Simulation summary

Task: estimate the rVV10 result for C18H19F2FeN6O3S2 (Cc) (remark: doubtful: the run may have ended in a false, metastable or unconverged electronic or spin state).
Answer: net magnetic moment μ 0.1 μB per atom

Task: estimate the r2SCAN result for CuBaPSe4 (I-4) (on the lattice of BaCuPS4).
Answer: calculated Eg^dir 1.436 eV

Task: estimate the PBEsol result for Fe2YGe2 (I4/mmm) (+1.5% biaxial strain in the (001) plane) (remark: doubtful).
Answer: length of lattice vector c 9.709 Å
When unstrained Fe2YGe2 (I4/mmm) is measured, a = 3.966, c = 10.43 Å (polycrystal, powder X-ray diffraction).

Q: What does LDA give for As2WTe3 (P-3m1) (on the lattice of As2SbTe3)?
A: The DOS within ~0.4 eV of EF is 0.666 states/eV per atom.